DFT results

compound & symmetry & system & functional & remark & result & expt. \\
\hline
α-boron & - & - & PBE0 & - & theoretical largest eigenvalue gap in the neighborhood of the Fermi level 2.729 eV; theoretical E$_{LUMO}$ − E$_{HOMO}$ 2.729 eV & B (phase not stated): band gap 1.5 eV (approximate) \\
CaO$_{4}$Cl$_{2}$ & - & 2D form & hybrid DFT (HSE06) & - & theoretical largest eigenvalue gap in the neighborhood of the Fermi level 4.775 eV; theoretical E$_{LUMO}$ − E$_{HOMO}$ 4.775 eV & - \\
Ga$_{6}$Al$_{9}$AsP$_{11}$Sb$_{3}$ & No. 5 & - & DFT (PBEsol) & - & theoretical largest eigenvalue gap in the neighborhood of the Fermi level 0.708 eV; theoretical E$_{LUMO}$ − E$_{HOMO}$ 0.708 eV & - \\
LaHI2 & - & sheet & hybrid DFT (HSE06) & - & theoretical largest eigenvalue gap in the neighborhood of the Fermi level 4.236 eV; theoretical E$_{LUMO}$ − E$_{HOMO}$ 4.236 eV & - \\
ordered In$_{0.6}$Al$_{0.4}$P & No. 8 & - & evGW0@PBEsol & - & theoretical largest eigenvalue gap in the neighborhood of the Fermi level 1.964 eV; theoretical E$_{LUMO}$ − E$_{HOMO}$ 1.964 eV & In0.6Al0.4P (alloy, P63mc): band gap 2.23 eV (nanostructure, 300 K, photoluminescence) \\
CaAg2SnS4 & I-42m & - & DD-RSH-CAM & - & theoretical largest eigenvalue gap in the neighborhood of the Fermi level 2.677 eV; theoretical E$_{LUMO}$ − E$_{HOMO}$ 2.677 eV & - \\
Cd$_{2}$Zn$_{4}$STe$_{5}$ & No. 1 & - & DFT (r2SCAN) & - & theoretical largest eigenvalue gap in the neighborhood of the Fermi level 1.324 eV; theoretical E$_{LUMO}$ − E$_{HOMO}$ 1.324 eV & - \\
MgCd$_{2}$HgS$_{4}$ & No. 6 & Hg$_{\mathrm{i}}^{0}$ center, 32-site supercell & HISS & - & theoretical largest eigenvalue gap in the neighborhood of the Fermi level 2.132 eV; theoretical E$_{LUMO}$ − E$_{HOMO}$ 2.132 eV & - \\
CuSnAsS$_{4}$ & No. 74 & Cu$_{\mathrm{Sn}}^{0}$ center, 28-site supercell & hybrid DFT (HSE06) & - & theoretical largest eigenvalue gap in the neighborhood of the Fermi level 0.238 eV; theoretical E$_{LUMO}$ − E$_{HOMO}$ 0.000 eV; total spin moment m$_{s}$ of the cell 3 Bohr magnetons; largest on-site spin moment 0.515 Bohr magnetons & - \\
TiSi$_{3}$C$_{4}$ & No. 156 & Ta$_{\mathrm{Ti}}$ center (site 2 of 2), 12.5% Ta doping & r2SCAN+D3(BJ) & - & theoretical largest eigenvalue gap in the neighborhood of the Fermi level 0.700 eV; theoretical E$_{LUMO}$ − E$_{HOMO}$ 0.000 eV & - \\
fergusonite lutetium niobate & - & P$_{\mathrm{O}}$ center (4-fold site), 6.25% P doping & r2SCAN+D3(BJ)-ATM & - & theoretical largest eigenvalue gap in the neighborhood of the Fermi level 1.120 eV; theoretical E$_{LUMO}$ − E$_{HOMO}$ 1.120 eV & - \\
InGaAl2O6 & R3m & Pb substituting for In, 1 in 4 & DFT (r2SCAN) & doubtful: the moment doesn't fit the electron count, so bands are partly filled on this k-mesh & theoretical largest eigenvalue gap in the neighborhood of the Fermi level 1.541 eV; theoretical E$_{LUMO}$ − E$_{HOMO}$ 0.000 eV & - \\
spinel ZnGa2O4 & Fd-3m & Rh substituting for Zn, 25% Rh & DFT-LDA & doubtful & theoretical largest eigenvalue gap in the neighborhood of the Fermi level 0.753 eV & - \\
Ba$_{2}$MnO$_{3}$ & No. 15 & - & hybrid DFT (HSE06) & not the ground state & theoretical largest eigenvalue gap in the neighborhood of the Fermi level 2.706 eV; theoretical E$_{LUMO}$ − E$_{HOMO}$ 2.706 eV; largest on-site spin moment 4.132 Bohr magnetons & - \\
Sn2Ge6Se7Te & Cm & Al substituting for Ge (site 1 of 5), 1 in 12 & TPSSh & - & theoretical largest eigenvalue gap in the neighborhood of the Fermi level 0.345 eV; theoretical E$_{LUMO}$ − E$_{HOMO}$ 0.345 eV; total spin moment m$_{s}$ of the cell 1 Bohr magnetons; largest on-site spin moment 0.155 Bohr magnetons & - \\
KGeF$_{2}$Cl & No. 11 & V$_{\mathrm{F}}^{0}$ center, 40-site supercell & hybrid DFT (HSE06) & - & theoretical largest eigenvalue gap in the neighborhood of the Fermi level 2.291 eV; theoretical E$_{LUMO}$ − E$_{HOMO}$ 1.679 eV; total spin moment m$_{s}$ of the cell 1 Bohr magnetons; largest on-site spin moment 0.121 Bohr magnetons & - \\
GaAl2PSb2 & Cm & - & hybrid DFT (HSE06) & - & theoretical largest eigenvalue gap in the neighborhood of the Fermi level 1.361 eV; theoretical E$_{LUMO}$ − E$_{HOMO}$ 1.361 eV & - \\
Chevrel-phase Mo$_{3}$Se$_{4}$ & - & - & hybrid DFT (HSE06) & - & theoretical largest eigenvalue gap in the neighborhood of the Fermi level 1.496 eV; theoretical E$_{LUMO}$ − E$_{HOMO}$ 0.142 eV & band gap 0 eV (Chevrel phase, a metal, no gap) \\
Pb$_{3}$O$_{4}$ (red lead) & No. 55 & Be$_{\mathrm{O}}$ center (3-fold site), 1 of 16 replaced & hybrid DFT (HSE06) & - & theoretical largest eigenvalue gap in the neighborhood of the Fermi level 0.577 eV; theoretical E$_{LUMO}$ − E$_{HOMO}$ 0.577 eV & Pb3O4 (P42/mbc): band gap 2.1 eV (n-type) \\
Pb$_{5}$SSe$_{3}$Te & No. 107 & H$_{\mathrm{i}}^{0}$ center, 30-site supercell & DFT-LDA & - & theoretical largest eigenvalue gap in the neighborhood of the Fermi level 0.315 eV; theoretical E$_{LUMO}$ − E$_{HOMO}$ 0.000 eV & - \\
Cu$_{2}$CdSnTe$_{4}$ & No. 121 & - & DFT-LDA & - & theoretical largest eigenvalue gap in the neighborhood of the Fermi level 0.375 eV; theoretical E$_{LUMO}$ − E$_{HOMO}$ 0.000 eV & - \\
Li$_{2}$TlSbBr$_{6}$ & No. 148 & - & hybrid DFT (HSE06) & - & theoretical largest eigenvalue gap in the neighborhood of the Fermi level 3.136 eV; theoretical E$_{LUMO}$ − E$_{HOMO}$ 3.136 eV & - \\
ScGaAlN$_{3}$ & No. 186 & - & CAM-B3LYP & - & theoretical largest eigenvalue gap in the neighborhood of the Fermi level 7.263 eV; theoretical E$_{LUMO}$ − E$_{HOMO}$ 7.263 eV & - \\
BaUO4 & Pbcm & neutral O vacancy (site 2 of 3), 24-atom cell & PBEsol+U & doubtful & theoretical largest eigenvalue gap in the neighborhood of the Fermi level 2.151 eV & - \\
GaAl$_{3}$As$_{2}$Sb$_{2}$ & No. 115 & Sn$_{\mathrm{Ga}}$ center, 1 of 4 replaced & DFT (PBEsol) & - & theoretical largest eigenvalue gap in the neighborhood of the Fermi level 0.626 eV; theoretical E$_{LUMO}$ − E$_{HOMO}$ 0.000 eV & - \\
Rb$_{4}$CdP$_{2}$ & No. 166 & Ba$_{\mathrm{Rb}}$ center (9-fold site), 1 of 16 replaced & DFT (r2SCAN) & - & theoretical largest eigenvalue gap in the neighborhood of the Fermi level 0.803 eV; theoretical E$_{LUMO}$ − E$_{HOMO}$ 0.000 eV & - \\
SrCaMgPSb & No. 36 & V$_{\mathrm{Sr}}^{0}$ center, 30-site supercell & hybrid DFT (HSE06) & - & theoretical largest eigenvalue gap in the neighborhood of the Fermi level 1.434 eV; theoretical E$_{LUMO}$ − E$_{HOMO}$ 0.000 eV & - \\
BaSr$_{2}$Sc$_{2}$O$_{6}$ & No. 139 & - & hybrid DFT (HSE06) & - & theoretical largest eigenvalue gap in the neighborhood of the Fermi level 3.381 eV; theoretical E$_{LUMO}$ − E$_{HOMO}$ 3.381 eV & - \\
Rb3OI & P63/mmc & - & DD-r2SCANH & - & theoretical largest eigenvalue gap in the neighborhood of the Fermi level 3.565 eV; theoretical E$_{LUMO}$ − E$_{HOMO}$ 3.565 eV & - \\
double perovskite Bi$_{2}$MnNiO$_{6}$ & No. 14 & Sn$_{\mathrm{Bi}}$ center, 1 of 8 replaced & DFT (PBEsol) & doubtful & theoretical largest eigenvalue gap in the neighborhood of the Fermi level 0.403 eV & - \\
InGa3Al2N6 & C2 & O substituting for N (site 1 of 3), 1 in 18 & hybrid DFT (HSE06) & - & theoretical largest eigenvalue gap in the neighborhood of the Fermi level 2.764 eV; theoretical E$_{LUMO}$ − E$_{HOMO}$ 0.000 eV & - \\
PtS (platinum(II) sulfide) & No. 84 & I$_{\mathrm{S}}$ center, 1 of 16 replaced & hybrid DFT (HSE06) & - & theoretical largest eigenvalue gap in the neighborhood of the Fermi level 1.067 eV; theoretical E$_{LUMO}$ − E$_{HOMO}$ 0.000 eV & PtS (tetragonal, B17, P42/mmc): band gap 0.64 eV (polycrystal, thermal gap, p-type) \\